Computed values

compound & symmetry & method & calculated band gap Eg [eV] & experiment \\
\hline
mitrofanovite Pt₃Te₄ & R3̄m & vdW-DF-C09 & 0.00 & band gap 0 eV (trigonal layered mitrofanovite, metallic, no gap) \\